Calculated properties

When a (010) slab of monoclinic Hg<sub>2</sub>CdSeS<sub>2</sub> (Cm) is calculated with r2SCAN, the γ<sub>surf</sub> is 0.29 J/m².
When orthorhombic calcium bismuth oxide (Ca<sub>3</sub>Bi<sub>2</sub>O) (Pbam) is calculated with r2SCAN, the crystallographic density D<sub>x</sub> is 5.61 g/cm3, the energy above the lowest-energy combination of other phases is 73 meV per atom, the cohesive energy (E<sub>coh</sub>) is 3.91 eV atom⁻¹ and the density of states at the Fermi energy is 0.14 per eV per atom.
When C<sub>i</sub> in orthorhombic W<sub>2</sub>C is calculated with r2SCAN, the single-atom carbon binding energy in the host is -1.72 eV, the effective volume of one added carbon atom is 4.8 Å^3 and the M<sub>tot</sub>(host cell + one C atom) − M<sub>tot</sub>(host cell) is 0.00 μ_B.
In the lab, MgO (Fm-3m) shows an electron affinity of 1 eV and an ionisation energy of 6.7 eV (MIES). We ran HSE06, as a correction to r2SCAN on a (110) slab of B3 MgO and found that its depth of the HSE06 conduction band minimum below the vacuum level is 1.73 eV and its HSE06 ionization potential of the most stable surface is 7.00 eV.
Measurements on SrPbO3 (Pnma) find a band gap of 1.76 eV (optical). When triclinic strontium lead oxide (SrPbO<sub>3</sub>) (P-1) is calculated with HSE06, the theoretical energy gap is 2.02 eV.
When a (001) slab of tetragonal lanthanum cobalt antimonide (La<sub>2</sub>CoSb<sub>4</sub>) (P-4m2) is calculated with r2SCAN (remark: on the La side of (001), nearest to La and Sb), the activation barrier E<sub>a</sub> for NH<sub>3</sub>(ads) dissociation calculated with the r2SCAN functional is 1.16 eV, the dissociative adsorption barrier of gas-phase NH<sub>3</sub> (r2SCAN) is 0.50 eV, the final-state energy for NH<sub>3</sub> dissociation onto adjacent sites (r2SCAN) is -0.23 eV and the transition-state (TS) energy for NH<sub>3</sub> splitting at the r2SCAN level is 0.504 eV.
When As2O5 (P212121) is calculated with the study of doping limits (r2SCAN, against HSE06's band edges), the n-type doping limit below the CBM is -1.12 eV and the p-type pinning energy relative to the VBM is 1.36 eV.
When cubic intermetallic GdTl<sub>3</sub> (Pm-3m) is calculated with r2SCAN, the magnetization M is 0.00 μB per atom.
We ran HSE06 on Sr2GeS4 (Ama2) and found that its theoretical E<sub>g</sub>^dir is 3.77 eV and its theoretical band gap with SOC is 3.77 eV.
We ran the study of a defect (r2SCAN+rVV10, against HSE06's band edges) on Mo<sub>P</sub> in triclinic silver phosphide (AgP<sub>15</sub>) (P-1) and found that its energy of formation of the defect with the Fermi energy at the gap centre, in the growth limit that favours it is 4.15 eV.
When rhombohedral calcium nickel fluoride (CaNiF<sub>6</sub>) (R-3) is calculated with r2SCAN, the average volume per atom is 12.8 Å^3/atom.
When Al<sub>Ca</sub> in orthorhombic sodium calcium chloride (NaCa<sub>2</sub>Cl<sub>5</sub>) (Cmcm) is calculated with the study of a defect in HSE06 (with r2SCAN+rVV10's lattice and size correction), the donor level below the CBM (HSE06) is 2.10 eV, the defect acceptor ionization energy E<sub>A</sub> − E<sub>V</sub> calculated with HSE06 is 4.57 eV and the HSE06 energy separation between the deepest defect level and the nearest band edge is 2.10 eV.
We ran PBEsol on monoclinic magnesium iridium oxide (MgIrO<sub>4</sub>) (P2/c) and found that its ΔE<sub>f</sub> is -1.36 eV atom⁻¹.
We ran r2SCAN+rVV10 on monoclinic intermetallic NiBi<sub>2</sub> (C2/m) and found that its average volume per atom is 23.5 Å^3/atom.
We ran r2SCAN on trigonal CaLa<sub>2</sub>Cu<sub>2</sub>Pb<sub>2</sub>As<sub>4</sub> (P-3m1) and found that its magnetization M is 0.00 μB per atom.
When orthorhombic iridium zinc boride (Ir<sub>11</sub>Zn<sub>6</sub>B<sub>5</sub>) (Pmm2) is calculated with r2SCAN, the ΔE<sub>f</sub> is -0.31 eV atom⁻¹.
When a (211) slab of cubic calcium tantalum oxide (Ca<sub>2</sub>Ta<sub>2</sub>O<sub>7</sub>) (Fd-3m) is calculated with r2SCAN+rVV10 (remark: a learned potential puts a cut that couldn't be used 0.17 J/m² lower), the EA (semi-local DFT) is 2.32 eV and the semilocal IP is 5.09 eV.
When orthorhombic scandium hafnium nitride (Sc<sub>4</sub>HfN<sub>5</sub>) (Immm) is calculated with r2SCAN, the ΔE<sub>f</sub> is -2.19 eV atom⁻¹.
As measured, NbTe2 (C2/m) has a volume of 26.20 Å³/atom (diffraction). When 2H-NbTe<sub>2</sub> (P6<sub>3</sub>/mmc) is calculated with r2SCAN+rVV10, the average volume per atom is 27.4 Å^3/atom.
We ran r2SCAN on O<sub>i</sub> in rhombohedral ordered Zr<sub>0.5</sub>Ti<sub>0.5</sub>N (R-3m) and found that its single-atom oxygen binding energy in the host is -0.18 eV, its effective volume of one added oxygen atom is 12.1 Å^3 and its M<sub>tot</sub>(host cell + one O atom) − M<sub>tot</sub>(host cell) is 0.00 μ_B.
When Co3CuGa4 (Pmmm) is calculated with r2SCAN, the compression modulus is 161 GPa.
When NaBa2IO6 (Fm-3m) is calculated with r2SCAN+rVV10, the theoretical energy gap is 3.34 eV.
We ran r2SCAN on tetragonal intermetallic Hf<sub>2</sub>MoPd (P4/mmm) and found that its crystallographic density D<sub>x</sub> is 12.86 g/cm3, its energy above the lowest-energy combination of other phases is -28 meV per atom, its cohesive energy (E<sub>coh</sub>) is 6.07 eV atom⁻¹ and its density of states at the Fermi energy is 0.61 per eV per atom.
When rhombohedral ordered SrSe<sub>0.75</sub>S<sub>0.25</sub> (R-3m) is calculated with HSE06, the theoretical energy gap is 3.09 eV.
We ran r2SCAN on a (105) slab of tetragonal hafnium beryllium tin arsenide (HfBe<sub>8</sub>Sn<sub>7</sub>As<sub>16</sub>) (I-4) and found that its γ<sub>surf</sub> is 0.89 J/m².
We ran r2SCAN+rVV10 on Bi7PtSb24Se48 (P1) and found that its G-modulus is 9 GPa and its Young's modulus is 25 GPa.
We ran r2SCAN+rVV10 on orthorhombic MoAs<sub>2</sub>O<sub>6</sub> (Aea2) and found that its ΔE<sub>f</sub> is -1.62 eV atom⁻¹.
When monoclinic magnesium cadmium selenide (Mg<sub>2</sub>CdSe<sub>3</sub>) (Cc) is calculated with HSE06, the theoretical E<sub>g</sub>^dir is 2.89 eV and the theoretical band gap with SOC is 2.76 eV.
When orthorhombic niobium nickel boride (NbNiB<sub>2</sub>) (Pnma) is calculated with r2SCAN, the magnetization M is 0.00 μB per atom.
We ran r2SCAN on Cu<sub>i</sub> in trigonal bismuth magnesium oxide (Bi<sub>2</sub>Mg<sub>4</sub>O<sub>9</sub>) (P-3c1) and found that its effective volume of one added copper atom is 13.7 Å^3 and its M<sub>tot</sub>(host cell + one Cu atom) − M<sub>tot</sub>(host cell) is 0.00 μ_B.
When a (110) slab of orthorhombic potassium tin telluride (K<sub>2</sub>SnTe<sub>3</sub>) (Cmce) is calculated with r2SCAN, the γ<sub>surf</sub> is 0.19 J/m².
We ran r2SCAN on interstitial F in ScHf5 (P-62m) and found that its single-atom fluorine binding energy in the host is 4.10 eV, its effective volume of one added fluorine atom is 6.5 Å^3 and its M<sub>tot</sub>(host cell + one F atom) − M<sub>tot</sub>(host cell) is 0.00 μ_B.